First-principles data

Formula & Symmetry & System & expt. & Theory & Remark & Result \\
\hline
orthorhombic Mo$_{2}$WH$_{3}$ & Cmcm & - & - & DFT-HSE06 & - & volume 8.6 Å³ per atom \\
MnAu & P4/mmm & - & - & DFT-r2SCAN & - & net moment 0.00 μB per atom \\
orthorhombic Pb$_{3}$SnS$_{4}$ & Amm2 & under biaxial strain of -0.8% in the (001) plane & - & DFT-HSE06 & - & theoretical band gap 1.14 eV \\
tetragonal PbZn$_{4}$SeTe$_{4}$ & I4/mmm & - & - & DFT-HSE06 & - & energy of formation -0.30 eV per atom \\
tetragonal ordered Mg$_{0.5}$Cd$_{0.25}$Zn$_{0.25}$Se & P$\bar{4}$2m & - & - & DFT-PBEsol & - & volume 25.7 Å³ per atom \\
orthorhombic WRuCoPt & Pmmm & - & - & DFT-HSE06 & - & lowest optical phonon at the zone centre (negative if imaginary) 84.92 cm⁻¹ \\
CaIrGe2 & R-3m & on the lattice of SrIrGe2 & - & optB86b-vdW+U & - & density of states within about 0.2 eV of the Fermi level 0.631 states/eV per atom; mean Fermi velocity 4.078 10⁵ m/s \\
monoclinic NbV$_{2}$Ga$_{3}$ & C2/m & - & - & PET-OMAD-S (machine-learned potential) & - & lowest optical phonon at the zone centre (negative if imaginary) 144.9 cm⁻¹ \\
TaW2CN2 & Cm & - & - & SevenNet-0 (machine-learned potential) & - & shear modulus (Hill average) 114.5 GPa; Young's modulus (Hill average) 308.0 GPa; Poisson's ratio (Hill average) 0.345; longitudinal speed of sound in a polycrystal 5.625 km/s; transverse speed of sound in a polycrystal 2.738 km/s; elastic Debye temperature 416.1 K \\
tetragonal BaAuZn$_{2}$Si & I4mm & - & - & DFT-HSE06 & - & bulk modulus 64 GPa \\
RbLi2BiBr3Cl3 & #1 & -0.5% biaxial strain in the (100) plane & - & GW (G0W0@r²SCAN) & - & theoretical band gap 5.73 eV \\
Cd3HgSe4 & Pm-3m & - & - & mBEEF & doubtful: the cell and its end members may not have kept one structure & energy of mixing from CdSe and HgSe in the Fm-3m structure 0.967 meV/atom \\
rhombohedral Mg$_{6}$CdO$_{7}$ & R$\bar{3}$m & with the lattice vectors of Mg$_{6}$ZnO$_{7}$ & - & DFT-r2SCAN & - & mean distance to the nearest neighbour 2.087 Å; mean distance from the Cd site to its 6 nearest neighbours 2.288 Å \\
orthorhombic V$_{3}$Ru & Immm & - & - & DFT-r2SCAN & - & density of states within about 0.2 eV of the Fermi level 0.620 states/eV per atom; mean Fermi velocity 4.496 10⁵ m/s \\
tetragonal PdIn$_{2}$ & I4/mcm & - & - & DFT-r2SCAN & - & lowest optical phonon at the zone centre (negative if imaginary) 73.43 cm⁻¹ \\
rhombohedral KAlSbH & R3m & under biaxial strain of -1% in the (0001) plane & - & M06-2X & - & theoretical band gap 4.00 eV \\
monoclinic Al$_{2}$Ga$_{2}$GeSb$_{2}$Te & C2 & - & - & MACE-MPA-0 (machine-learned potential) & - & shear modulus (Hill average) 23.75 GPa; Young's modulus (Hill average) 61.40 GPa; highest zone-centre vibration of the computed cell 306.8 cm⁻¹; energy of mixing from Ga4GeSb2Te and Al4GeSb2Te in the I-42m structure -3.732 meV/atom; Poisson's ratio (Hill average) 0.293; longitudinal speed of sound in a polycrystal 4.185 km/s \\
tetragonal ZrMoN & P4/nmm & - & - & r²SCAN+SOC & - & volume 13.5 Å³ per atom \\
BaSr2ZrAl2O9 & P-3m1 & +1% biaxial strain in the (0001) plane, other dimensions held & - & PET-OMat-S (machine-learned potential) & - & energy relative to the unstrained cell 2.580 meV/atom; mean in-plane stress, positive in tension 3.197 GPa \\
Sr6Te3S2Se & C2 & - & - & PET-OMAD-S (machine-learned potential) & - & volume 31.7 Å³ per atom \\
tetragonal ordered CdGe$_{0.5}$Si$_{0.5}$As$_{2}$ & I$\bar{4}$ & - & - & DFT-r2SCAN & - & mean electron mass 0.05 electron masses \\
cubic Ca$_{4}$Zr$_{3}$PbO$_{12}$ & Im$\bar{3}$m & - & - & DFT-r2SCAN & - & energy of formation -2.97 eV per atom \\
rhombohedral SrPdCu$_{2}$ & R$\bar{3}$m & with the lattice vectors of SrAgCu$_{2}$ & - & DFT-HSE06 & - & mean Fermi velocity 8.197 10⁵ m/s \\
IrRu & I41/amd & - & - & PET-OMat-S (machine-learned potential) & - & energy of formation -0.02 eV per atom \\
cubic Mn$_{2}$CoAl & F$\bar{4}$3m & under biaxial strain of +1.5% in the (110) plane & - & DFT-r2SCAN & doubtful: the run may have ended in a false, metastable or unconverged electronic or spin state; without LO-TO splitting & top optical phonon 339 cm⁻¹ \\
tetragonal RuTiAl & I4mm & - & - & DFT (LDA) & - & density of states within about 0.4 eV of the Fermi level 0.923 states/eV per atom; largest spin moment on one atom 0.000 μB \\
RhSn2 & Fm-3m & -2% biaxial strain in the (001) plane & - & N12 & - & lowest optical phonon at the zone centre (negative if imaginary) 138.8 cm⁻¹ \\
orthorhombic TaTiAu$_{8}$ & Cmmm & - & - & DFT-PBEsol & - & lowest optical phonon at the zone centre (negative if imaginary) 52.70 cm⁻¹ \\
triclinic Ca$_{2}$V$_{2}$O$_{7}$ & P$\bar{1}$ & +2% (001) biaxial strain, out-of-plane dimension fixed & - & DFT-PBEsol & without LO-TO splitting & top optical phonon 907 cm⁻¹ \\
Ga2Se2Te & I41md & - & volume 28.26 Å³/atom (diffraction) & DFT (LDA) & - & volume 27.5 Å³ per atom \\
rhombohedral GdPb$_{3}$ & R$\bar{3}$m & - & GdPb3 (Pm-3m): volume 28.13 Å³/atom (diffraction) & SevenNet-l3i5 (machine-learned potential) & - & volume 29.7 Å³ per atom \\
tetragonal Hf$_{2}$MoRu & P4/mmm & - & - & HISS & - & theoretical band gap 0.00 eV \\